crystal  space group  system  theory  volume [Å³/atom]  experiment
CsGeTaS₅  P1̄, #2  -  DFT-r2SCAN  28.0  -
Ag₂ZnGeTe₄  I4̄, #82  -  DFT-r2SCAN  30.5  -
InSn₂Br₅  I4/mcm, #140  -  r2SCAN+rVV10  30.4  -
Li₂B₂Se₅  C2/c, #15  -  r2SCAN+rVV10  18.3  volume 18.25 Å³/atom (diffraction)
CaSiN2  I-42d  no spin  DFT-r2SCAN  12.0  CaSiN2 (Pbca): volume 12.11 Å³/atom (150 K, diffraction)
TcAlSi  I4mm, #107  -  DFT-r2SCAN  13.3  -
Tm₆CoBi₂  P6̄2m, #189  -  DFT-r2SCAN  26.4  -
Ag₂HgGeTe₃S  P1, #1  -  r2SCAN+rVV10  28.7  -